{"formula": "Ga", "sg": "Cmcm", "case": "at 12 GPa", "xc": "DFT-HSE06", "remark": "doubtful: it relaxed to a cell whose proportions differ from the given one's by over 8%; without LO-TO splitting", "highest zone-center phonon [cm⁻¹]": 225, "measured": "Ga (Cmce) at ambient pressure: highest zone-centre phonon 246 cm⁻¹ (Raman scattering)"}
{"formula": "Mg2GeZn2O5", "sg": "R3m", "case": "on the lattice of Mg2CdZn2O5", "xc": "DFT-r2SCAN", "remark": "without LO-TO splitting", "highest zone-center phonon [cm⁻¹]": 602}
{"formula": "ScTiMn4", "sg": "F-43m", "case": "-3% biaxial strain in the (111) plane, other dimensions held", "xc": "DFT-PBEsol", "remark": "without LO-TO splitting", "highest zone-center phonon [cm⁻¹]": 422}
{"formula": "zinc-blende beryllium monosulfide", "case": "-1% biaxial strain in the (110) plane", "xc": "DFT-r2SCAN", "remark": "without LO-TO splitting", "highest zone-center phonon [cm⁻¹]": 583}
{"formula": "ZrCu2Cd", "sg": "Fm-3m", "case": "on the lattice of ZrCu2Ga", "xc": "PET-OMAD-S (machine-learned potential)", "remark": "without LO-TO splitting", "highest zone-center phonon [cm⁻¹]": 233}
{"formula": "YScSb", "sg": "P4/nmm", "xc": "DFT-PBEsol", "remark": "without LO-TO splitting", "highest zone-center phonon [cm⁻¹]": 256}
{"formula": "alpha-NaFeO2-type SrHfN2", "xc": "DFT-PBEsol", "remark": "without LO-TO splitting", "highest zone-center phonon [cm⁻¹]": 601}
{"formula": "TaFeIr2", "sg": "I-4m2", "xc": "DFT-HSE06", "remark": "not the ground state; without LO-TO splitting", "highest zone-center phonon [cm⁻¹]": 251}
{"formula": "BaCaLa2O5", "sg": "Immm", "xc": "MACE-MPA-0 (machine-learned potential)", "remark": "without LO-TO splitting", "highest zone-center phonon [cm⁻¹]": 656}
{"formula": "AgGaS2", "sg": "Cc", "xc": "DFT-r2SCAN", "remark": "without LO-TO splitting", "highest zone-center phonon [cm⁻¹]": 359, "measured": "AgGaS2 (I-42d): highest zone-centre phonon 368 cm⁻¹ (a transverse E mode)"}
{"formula": "mercury(II) sulfate", "sg": "Pmn21", "xc": "DFT-r2SCAN", "remark": "without LO-TO splitting", "highest zone-center phonon [cm⁻¹]": 1098}
{"formula": "Li2SrTiO4", "sg": "I-42m", "xc": "DFT-r2SCAN", "remark": "without LO-TO splitting", "highest zone-center phonon [cm⁻¹]": 726}
{"formula": "Cd4SnSiO8", "sg": "F-43m", "xc": "PET-OMAD-S (machine-learned potential)", "remark": "without LO-TO splitting", "highest zone-center phonon [cm⁻¹]": 743}
{"formula": "CaInGeH", "sg": "P3m1", "xc": "vdW-DF3-opt2", "remark": "without LO-TO splitting", "highest zone-center phonon [cm⁻¹]": 1129}
{"formula": "indium gallium zinc oxide", "sg": "R3m", "case": "-1% biaxial strain in the (0001) plane", "xc": "DFT-PBEsol", "remark": "without LO-TO splitting", "highest zone-center phonon [cm⁻¹]": 627}
{"formula": "LaPd2Ga", "sg": "R-3m", "xc": "PET-OMAD-S (machine-learned potential)", "remark": "without LO-TO splitting", "highest zone-center phonon [cm⁻¹]": 182}